## triclinic LaCuW₂O₈ (No. 2)
r²SCAN results
volume per atom: 13.6 Å^3/atom
measured: volume 13.50 Å³/atom (diffraction)

## MAX-phase niobium gallium carbide
r²SCAN results
volume per atom: 14.4 Å^3/atom

## In7Ga24ZrN32 (P-43m)
r2SCANh results
volume per atom: 12.3 Å^3/atom

## TmRu2Si2 (I4/mmm)
r²SCAN results
volume per atom: 16.2 Å^3/atom

## hexagonal PuAl3 (P63/mmc)
r²SCAN results
volume per atom: 19.2 Å^3/atom

## ZrO2 (Pbcn)
r²SCAN results
volume per atom: 12.4 Å^3/atom
measured: ZrO2 (P21/c): volume 11.72 Å³/atom (diffraction)

## hexagonal CeOs₃B₂ (No. 191)
r²SCAN results
volume per atom: 13.4 Å^3/atom

## orthorhombic CdZn₂Te₃ (No. 44)
r²SCAN results
volume per atom: 30.6 Å^3/atom

## Sr3Cu2Ge3 (Pnma)
r²SCAN results
volume per atom: 24.5 Å^3/atom

## orthorhombic Sc₄BiS₂ (No. 63)
r²SCAN results
volume per atom: 20.9 Å^3/atom

## tetragonal NaSc₃Te₄ (No. 139)
r2SCAN+rVV10 results
volume per atom: 26.0 Å^3/atom

## cubic Pd₃Zn (No. 221)
r²SCAN results
volume per atom: 14.5 Å^3/atom